Computed values

We ran PBE0@PBE on orthorhombic SrSnO3 (Pnma) and found that its computed VBM–CBM gap is 4.17 eV. Experiment gives it an optical gap of 4.06 eV (perovskite).
When cubic In3Sb (Pm-3m) is calculated with LDA, the formation energy per atom is 0.04 eV atom⁻¹.
When altaite (PbTe) (external pressure of 6 GPa) is calculated with PBEsol, the cell volume per atom is 30.1 Å³/atom. Experimentally, PbTe (Fm-3m) at ambient pressure has a volume of 29.18 Å³/atom (diffraction).
We ran PET-OMat-S (machine-learned potential) on cubic BaH2 (Fm-3m) and found that its minimum optical phonon frequency ω_min at the Γ point (imaginary modes negative) is 511.4 cm^-1.
We ran rev-vdW-DF2 on hexagonal Ge2Sb2Te5 (P-3m1) (-1% uniaxial strain along [1-100]) and found that its length of lattice vector a is 4.248 Å, its lattice constant c is 17.19 Å, its mass per unit volume is 6.310 g/cc, its average nearest-neighbor distance is 2.990 Å, its shortest bond length from Ge to its first coordination sphere is 2.974 Å and its longest Ge bond length in the first coordination shell is 3.008 Å. Experimentally, unstrained Ge2Sb2Te5 (trigonal, P-3m1) has a = 4.226, c = 17.281 Å (single crystal) and a density of 6.35 g/cm³ (single crystal, X-ray density).
We ran PBEsol on orthorhombic Al4AsPSb2 (Pmm2) (external pressure of 2 GPa) and found that its length of lattice vector a is 4.108 Å, its unit cell dimension b is 8.223 Å, its lattice constant c is 5.812 Å, its mass per unit volume is 3.868 g/cc, its average nearest-neighbor distance is 2.464 Å and its shortest bond length from Al to its first coordination sphere is 2.391 Å.
We ran PBE+D3(BJ) on ScSbSeTe2 (P21/m) (-1.5% biaxial strain in the (001) plane) and found that its conduction-band effective mass is 0.65 m_e.
When cubic MoTi (Pm-3m) is calculated with LDA, the average DOS within approximately ±0.2 eV of the Fermi level is 1.592 states/eV per atom, the average band velocity magnitude at EF is 4.526 10⁵ m/s and the relative energy vs. the Cmme polymorph is -39.54 meV atom⁻¹.
We ran PET-OMat-S (machine-learned potential) on TiNbGeSi3 (C222) and found that its cell volume per atom is 14.9 Å³/atom.
When cubic AgCu2In (F-43m) is calculated with r²SCAN, the average DOS within approximately ±0.2 eV of the Fermi level is 0.257 states/eV per atom and the average band velocity magnitude at EF is 13.38 10⁵ m/s.
When cubic AsGa4 (P-43m) is calculated with LDA, the average DOS within approximately ±0.2 eV of the Fermi level is 0.360 states/eV per atom.
We ran vdW-DF-C09 on monoclinic AgAu2CoSn4 (P2/m) and found that its net magnetization is 0.00 Bohr magnetons per atom.
When orthorhombic Al2BiNi6Sb (Pmm2) is calculated with r²SCAN, the mass per unit volume is 8.360 g/cc, the average nearest-neighbor distance is 2.391 Å, the length of lattice vector a is 4.131 Å, the unit cell dimension b is 4.912 Å, the lattice constant c is 7.213 Å and the average of the 8 shortest interatomic distances from the Al site is 2.619 Å.
We ran HSE06 on rhombohedral B4Co3LaO12 (R32) and found that its computed lowest direct band-gap energy E_dir is 3.878 eV.
We ran PBE on tetragonal Al4CuRh (I422) and found that its mass per unit volume is 4.963 g/cc, its average nearest-neighbor distance is 2.565 Å, its length of lattice vector a is 6.029 Å, its lattice constant c is 5.052 Å and its average of the 10 shortest interatomic distances from the Rh site is 2.572 Å.
When monoclinic GeMgTe3 (Pm) is calculated with rev-vdW-DF2, the length of lattice vector a is 10.00 Å, the unit cell dimension b is 4.327 Å, the lattice constant c is 13.88 Å, the mass per unit volume is 5.305 g/cc, the average nearest-neighbor distance is 2.828 Å and the β (conventional cell) is 90.71 degrees.
We ran WC on orthorhombic O4TiV (Cmmm) and found that its average DOS within approximately ±0.2 eV of the Fermi level is 0.466 states/eV per atom, its degree of spin polarisation around EF is 99.49 % and its largest local spin magnetic moment μ_spin is 0.910 Bohr magnetons.
We ran AM05 on wurtzite CdS (P63mc) (uniaxial strain ε = +3% along [11-20]) and found that its cell volume per atom is 25.3 Å³/atom. Experiment gives unstrained CdS (P63mc) a volume of 25.12 Å³/atom (diffraction).
When bromargyrite (AgBr) (initially in the B1 phase) is calculated with PBEsol, the longitudinal sound speed in the polycrystalline material is 3.123 km/s, the isotropic aggregate VS is 1.245 km/s and the θD from elastic constants is 148.0 K. Experiment gives it a longitudinal speed of sound of 3.06 km/s (low temperature, LA phonon velocity near zone centre) and a Debye temperature of 144 K (298 K, calorimetric, room temperature fit).
When orthorhombic InLiSeTe (I212121) (-0.75% isotropic strain within the (001) plane) is calculated with AM05, the direction-averaged hole mass mh (harmonic mean) is 0.399 m_e, the elastic strain energy is 0.345 meV atom⁻¹ and the average in-plane stress (σxx + σyy)/2 (tensile > 0) is -0.240 GPa.
When orthorhombic Mo2S3Te (Imm2) is calculated with LDA (remark: doubtful: the gap is so narrow that the bands may be inverted), the conduction-band effective mass is 0.61 m_e.
When rhombohedral Al3GaO6 (R32) (R32 ordered phase, 46% dissimilar pairs) is calculated with MACE-MPA-0 (machine-learned potential), the energy difference ΔE with respect to the R3 ordered configuration is 1.659 meV atom⁻¹.
We ran GLLB-SC on trigonal SSeZn2 (P3m1) and found that its direction-averaged hole mass mh (harmonic mean) is 0.388 m_e.
We ran MACE-MPA-0 (machine-learned potential) on trigonal PdTe2 (P-3m1) (+2% isotropic strain within the (0001) plane) and found that its cell volume per atom is 25.9 Å³/atom. Experimentally, unstrained PdTe2 (P-3m1) has a volume of 23.90 Å³/atom (113 K, diffraction).